crystal  space group  case  method  remark  result  experiment
hexagonal KLiSiF₆  P6₃mc, No. 186  -  r2SCAN0  -  computed band gap 11.56 eV  -
NiZn2  P4/mmm  -  r2SCAN  -  mismatch between the filled Ni d states and palladium's 0.83 eV  -
tetragonal BaRuZnSb₂  P4/nmm, No. 129  -  r2SCAN  -  formation energy -0.57 eV/atom  -
orthorhombic KBiTiS₄  Pmma, No. 51  -  r2SCAN+rVV10  -  formation energy -1.14 eV/atom  -
cubic TiFe₃Co₄  Im3̄m, No. 229  -  r2SCAN  -  largest atomic moment 3.08 μB; magnetisation 1.81 T; size of the spin polarisation at Fermi level 63 %; lead of parallel spins over the best other order 162 meV per magnetic atom  -
MoNi3  Pmmn  -  PBE  -  density 9.49 g/cm³; energy above competing phases -13 meV/atom; cohesive energy 5.25 eV/atom; states at Fermi level 0.84 per eV per atom  -
Nb₂AlC MAX phase  P6₃/mmc, No. 194  compare: mixture  LDA  -  computed band gap in LDA 0.00 eV  band gap = 0 eV (a metal, no gap)
orthorhombic Pt₂ZnP  Pmn2₁, No. 31  -  r2SCAN  -  magnetic moment 0.00 μB/atom  -
trigonal LiCrS₂  P3̄m1, No. 164  element: Cr  r2SCAN+U+V (U and V by linear response)  -  band gap by r2SCAN+U+V 1.85 eV  -
cubic HfGa₃  Pm3̄m, No. 221  no spin  PBE  -  bulk modulus 96 GPa  -
tetragonal K₃Pd₄F₁₂  P4/mmm, No. 123  -  r2SCAN  -  volume 15.6 Å³/atom  -
tetragonal RbCoO₂  I4̄2d, No. 122  -  r2SCAN+U fit to orders, Monte Carlo  -  Néel temperature by the fit to orders 666 K  -
LiScZrO4  Pmc21  -  r2SCAN  -  electronic permittivity by r2SCAN 3.99  -
tetragonal Cd₃ZnS₄  P4̄m2, No. 115  -  r2SCAN  -  volume 23.8 Å³/atom  -
columbite TiO₂  -  -  r2SCAN+U  -  bulk modulus 231 GPa  bulk modulus = 206 GPa (quasi-hydrostatic compression in a laser-heated diamond anvil cell)
CaCd2Sb2  P-3m1  -  r2SCAN+rVV10  -  volume 28.4 Å³/atom  volume = 28.44 Å³/atom (diffraction)
CuScWCl7  P-1  -  r2SCAN+rVV10  -  density 4.01 g/cm³; energy above competing phases 35 meV/atom; cohesive energy 4.12 eV/atom  -
Hf6Rh3Au4Sn7  C2  -  r2SCAN  -  volume 22.5 Å³/atom  -
beta-HgCrO₄  -  -  PBE  -  formation energy -1.27 eV/atom  -
monoclinic KCl₃  C2/m, No. 12  -  r2SCAN  -  magnetic moment 0.00 μB/atom  -
cubic Cs₂AgCoCl₆  Fm3̄m, No. 225  -  r2SCAN  -  volume 26.0 Å³/atom  -
Ba3AlS4I  Ima2  -  r2SCAN+rVV10  -  magnetic moment 0.00 μB/atom  -
orthorhombic K₂Be₂MnTe₄  I222, No. 23  -  r2SCAN  -  density 4.24 g/cm³; energy above competing phases 50 meV/atom; cohesive energy 3.17 eV/atom  -
hexagonal VWB₄  P6/mmm, No. 191  -  r2SCAN  -  shear modulus 198.3 GPa; Young's modulus 492 GPa  -
CdI2-type MgI2  P-3m1  -  HSE06  -  computed least direct gap 4.74 eV  -
orthorhombic MgAlPS  Pca2₁, No. 29  -  r2SCAN  -  magnetic moment 0.00 μB/atom  -
orthorhombic CrOCl  Pmmn, No. 59  -  r2SCAN+U  the magnetic order is undecided  largest atomic moment 2.47 μB; magnetisation 0.70 T; lead of parallel spins over the best other order 0.1 meV per magnetic atom  -
cubic Mg₃Zn₃N₄  I2₁3, No. 199  -  a fit to the RPA's screening (on r2SCAN's bands)  -  inverse range of the screening 1.32 Å⁻¹  -
rhombohedral Eu₂AsI  R3̄m, No. 166  -  r2SCAN+U, with Eu²⁺ and U = 5 eV  -  position of the lowest empty 4f level by r2SCAN+U 9.5 eV; position of the highest filled 4f level by r2SCAN+U -1.0 eV  -
hexagonal MgMn₆Ga₄Sn₂  P6/mmm, No. 191  -  r2SCAN  -  largest atomic moment 3.47 μB; magnetisation 0.00 T; size of the spin polarisation at Fermi level 0.0 %; lead of parallel spins over the best other order -85 meV per magnetic atom  -
CoFeSiO4  Imma  -  r2SCAN+U  -  computed least direct gap 2.15 eV  -
monoclinic KNiO₂  C2/m, No. 12  double counting: following, kelvin: 600  PBEsol+DMFT at 600 K  -  magnetic ions' share of the states at the poorer edge of that gap 49 %  -